| compound | symmetry | theory | volume [Å³/atom] | experiment |
|---|---|---|---|---|
| titanium disulphide | Pnma | r2SCAN+rVV10 | 19 | TiS2 (C2/m): volume = 39.12 Å³/atom (diffraction) |